Formula  Symmetry  System  Method  Remark  Result  expt.
Ca2PtCuAl4  Amm2  on the lattice of Ba2PtCuAl4  r2SCAN  -  elastic Debye temperature 254.7 K  -
Ba2RuZnO6  Fm-3m  -  HSE06  not the ground state  volume 13 Å³/atom  -
C10H20MgO12  P-1  at 1.5 GPa  rVV10  -  volume 8 Å³/atom  C10H20MgO12 (P-1) at ambient pressure: volume = 8.84 Å³/atom (296 K, diffraction)
tetragonal NbPt8  I4/mmm  -  r2SCAN  -  volume 15 Å³/atom  -
hexagonal LuAgO2  P63/mmc  applied [0001]–[1-100] shear of +1.12%  r2SCAN  doubtful  hole mass (harmonic mean over directions) 1.375 m_e  -
tetragonal Ru2MoNiAl4  P4mm  -  HSEsol  -  volume 13 Å³/atom  -
cubic RuPtCuAl  F-43m  -  HSE06  doubtful: the average over energy may be far from the value at the Fermi level itself, and can even change the other way  density of states within about 0.2 eV of the Fermi level 0.555 states/eV per atom  -
trigonal LaBiAl2O6  P-3m1  -  QSGW  -  computed band gap 4.2 eV  -
Ca2SbPO6  Cmcm  -  r2SCAN  -  density 3.598 g/cm³; mean distance to the nearest neighbour 1.835 Å; lattice constant a 8.870 Å; lattice constant b 12.62 Å; lattice constant c 5.426 Å; mean distance from the Ca site to its 5 nearest neighbours 2.321 Å  -
orthorhombic HfSi3C4  Amm2  -  GFN1-xTB (tight binding)  -  elastic Debye temperature 547.8 K  -
tetragonal TlSnBi  I4mm  -  M06-SX  -  computed band gap 0.0 eV  -
rhombohedral Pb2Cd3S3Se2  R3m  -  TPSS  doubtful: it includes the strain energy of another functional's geometry  formation energy -0.5 eV/atom  -
Co2PtCu2  R-3m  on the lattice of Co2NiCu2  r2SCAN  -  magnetic moment 0.8 μB/atom  -
tetragonal BaLaFeTiO6  I-4  -  HSE06  not the ground state  magnetic moment 0.5 μB/atom  -
B-Ta2O5  -  -  GW (G0W0 from r²SCAN)  -  computed band gap 4.7 eV  Ta2O5 (phase not stated): band gap = 3.85 eV (crystalline)
monoclinic Ti2NbVO8  P2/m  (001) in-plane biaxial strain of +1.5%, no out-of-plane cell relaxation  HSE06  -  computed band gap 2.0 eV  -
tetragonal Cd5S4Te  I-4  -  DD-RSH-CAM  -  computed smallest direct gap 2.075 eV  CdS0.8Te0.2 (alloy, wurtzite, P63mc): optical gap = 2.0 eV (film, direct allowed transition, optical transmission)
monoclinic Zr3TaC2  C2/m  -  PBEsol  -  bulk modulus 155 GPa  -
YHfCoGe2  I-4m2  -  r2SCAN  doubtful: it includes the strain energy of another functional's geometry  formation energy -0.6 eV/atom  -
cubic ScPtAuAl  F-43m  -  HSE06  -  lowest optical phonon at the zone centre (negative if imaginary) 46.96 cm⁻¹  -
tetragonal Mo2RuCo  P4/mmm  -  PBEsol  -  elastic Debye temperature 476.6 K  -
tetragonal Na2TlPS4  I-42m  -  HSE06  -  computed smallest direct gap 3.905 eV  -
rhombohedral KInF3  R-3  -  SevenNet-l3i5 (machine-learned potential)  -  shear modulus (Hill average) 10.62 GPa; Young's modulus (Hill average) 28.46 GPa; elastic constant C11 50.48 GPa; elastic constant C12 28.20 GPa; elastic constant C13 19.85 GPa; elastic constant C33 36.83 GPa  -
cubic GaSb  Pa-3  (111) in-plane biaxial strain of +1.6%, no out-of-plane cell relaxation  r2SCAN  -  density of states within about 0.4 eV of the Fermi level 0.138 states/eV per atom; energy relative to the unstrained cell 4.879 meV/atom; mean in-plane stress, positive in tension 1.849 GPa  -